Calculations on the (210) surface of BaSe2 in Pa-3 with r²SCAN+rVV10 yield a γ_surf of 0.4 J/m2.
With r²SCAN+rVV10, we obtain for CrMo7S14 in R3 an incompressibility of 58 GPa.
Calculations on InGaS2 in Pmn21 with DFT (r2SCAN) yield an incompressibility of 27 GPa.
Calculations on ZrSe3 in P21/m with r²SCAN+rVV10 yield a magnetic moment per atom of 0.0 Bohr magnetons per atom.
Calculations on La2Cu(SeO3)4 in P21/c with r²SCAN+U+rVV10 yield an enthalpy of formation of -1.8 eV/atom.
With DFT (r2SCAN), we obtain for V4Mo2C5 in C2/m a shear modulus of elasticity of 166 GPa and a Young modulus of 403 GPa.
Calculations on Ba4La2Fe3GaO12F2 in P4mm with r²SCAN+U yield a calculated smallest direct band-gap energy E_g,dir of 2.33 eV.
Calculations on Ti4Si2C3 in P-3m1 with DFT (r2SCAN) yield an enthalpy of formation of -0.7 eV/atom.
Calculations on Ba18Y11IrMo6O54 in P-1 with hybrid DFT (HSE06) yield a calculated band gap with SOC of 1.37 eV.
With DFT (r2SCAN), we obtain for the (010) facet of In3AsSe3 in Cm a γ_surf of 0.4 J/m2.
With r²SCAN+U+rVV10, we obtain for PbTi3(P2O7)4 in R3 an enthalpy of formation of -2.5 eV/atom.
With DFT (r2SCAN), we obtain for Hf4Ti2TlPbB10 in P3m1 a crystal elongation from the Wulff construction of 1, a Wulff area fraction of the main facet family of 76 % and a mean specific surface energy of the Wulff polyhedron of 0.90 J/m2.
With hybrid DFT (HSE06), we obtain for Lu2Si2O7 in P41212 a calculated smallest direct band-gap energy E_g,dir of 7.12 eV, a calculated band gap with SOC of 6.99 eV, a mass density of 6.65 g/cm³ and an E_compound − E_competing phases of 21 meV atom⁻¹. In the lab, Lu2Si2O7 (C2/m) shows an optical gap of 7.15 eV (10 K, exciton peak in synchrotron VUV luminescence excitation). In the lab, Lu2Si2O7 (thortveitite type, monoclinic, C2/m) shows a density of 6.23 g/cm³.
With r²SCAN+rVV10, we obtain for spinel ZnIn2S4 an incompressibility of 82 GPa.
With DFT (r2SCAN), we obtain for Se8S in C2 an incompressibility of 14 GPa.
With r²SCAN+rVV10, we obtain for Mg3W4Se4S4Cl6 in P1 a mean atomic volume of 22 Å³/atom.
Calculations on the (100) facet of In2Al3P5 in Cmc21 with DFT (r2SCAN) yield a γ_surf of 0.7 J/m2.
Calculations on full-Heusler Fe2NbGa with r²SCAN+rVV10 yield an enthalpy of formation of -0.2 eV/atom.
With hybrid DFT (HSE06), we obtain for Cu2MoTe4 in I-42m a calculated smallest direct band-gap energy E_g,dir of 1.11 eV and a calculated band gap with SOC of 0.80 eV.
Calculations on La4Rh7Ga6 in Im-3m with DFT (r2SCAN) yield a mass density of 8.73 g/cm³, an E_compound − E_competing phases of 91 meV atom⁻¹, an E_coh per atom of 4.97 eV/atom and a total density of states (TDOS) at E_F of 0.50 per eV per atom.
With DFT (r2SCAN), we obtain for W2MoZn in P4/nmm a mass density of 14.16 g/cm³, an E_compound − E_competing phases of 152 meV atom⁻¹, an E_coh per atom of 5.64 eV/atom and a total density of states (TDOS) at E_F of 0.68 per eV per atom.
With DFT (r2SCAN), we obtain for Hf2TiN in Immm a mean atomic volume of 16 Å³/atom.
With DFT (r2SCAN), we obtain for LiZr2N3 in P3112 a mass density of 5.45 g/cm³, an E_compound − E_competing phases of 43 meV atom⁻¹ and an E_coh per atom of 6.21 eV/atom.
Calculations on In3AsSe6 in P-1 (no spin) with r²SCAN+rVV10 yield a mass density of 5.76 g/cm³ and an E_coh per atom of 3.24 eV/atom.
With hybrid DFT (HSE06), we obtain for Ba2Sr4Hf3O10S2 in Cmce a calculated smallest direct band-gap energy E_g,dir of 3.92 eV.
With DFT (r2SCAN), we obtain for Hf7TiO16 in P-1 an incompressibility of 203 GPa.
With DFT (r2SCAN), we obtain for Ba4Ge3O10 in C2/c an incompressibility of 57 GPa.
With DFT (r2SCAN), we obtain for Mo2N3 in Cm a magnetic moment per atom of 0.0 Bohr magnetons per atom.
With r²SCAN+rVV10, we obtain for Na3TlLa4Se8 in R-3m a mean atomic volume of 29 Å³/atom.
With a hybrid's calculation of manganese's light (HSE06 ΔSCF on r²SCAN+U's structure, scaled to measurement), we obtain for NaSrLaW3O12 in I-4 (ion: Mn2+) a luminescence energy of divalent manganese of 2.29 eV.
With r²SCAN+D4, we obtain for Si2Te3I2 in P-4 an incompressibility of 5 GPa.
With DFT (r2SCAN), we obtain for FeNiB2 in Pmmn a shear modulus of elasticity of 157 GPa and a Young modulus of 396 GPa.